Benchmark for CeBS3 (Pna21)

### Volume
| source | value | notes |
|---|---|---|
| DFT (r2SCAN) | 20.79 Å³/atom | calculated |
| experiment | 20.45 Å³/atom | 298 K, diffraction |